Calculated properties

[r2SCAN] Na2GaBO4 (I-4, No. 82), spin-unpolarized: formation energy = -2.20 eV/atom
[r2SCAN] CaPd2Al3 (P6/mmm, No. 191): formation energy = -0.76 eV/atom
[r2SCAN] Cu3AsSe4 (Pmn21, No. 31): formation energy = -0.19 eV/atom; vs experiment: Cu3AsSe4 (I-42m): formation enthalpy = -146.3 kJ/mol, or -0.1895 eV/atom (powder, 298 K, EMF)
[HSE06] cubic boron phosphide: formation energy = -0.49 eV/atom; vs experiment: formation enthalpy = -115 kJ/mol, or -0.598 eV per atom (give or take 0.024, from β-rhombohedral boron and white phosphorus, at 298 K, by fluorine combustion calorimetry)
[r2SCAN+rVV10] Ca3PdPt8 (R3m): formation energy = -0.78 eV/atom
[r2SCAN] Ca2PO3N (Pnma, No. 62): formation energy = -2.65 eV/atom
[r2SCAN+rVV10] TiTa6Re5 (Cmmm, No. 65): formation energy = -0.44 eV/atom
[r2SCAN] ZrFeAl (Cmcm, No. 63): formation energy = -0.40 eV/atom
[r2SCANh] LiAg7Zn16Al8O32 (I-42m, No. 121): formation energy = -1.90 eV/atom
[r2SCAN] Y3BiSe2 (P-3m1, No. 164): formation energy = -1.69 eV/atom
[r2SCAN] Fe5GaAl4 (P4/mmm): formation energy = -0.22 eV/atom
[r2SCAN] Sr4Al6O12S (I-43m): formation energy = -3.24 eV/atom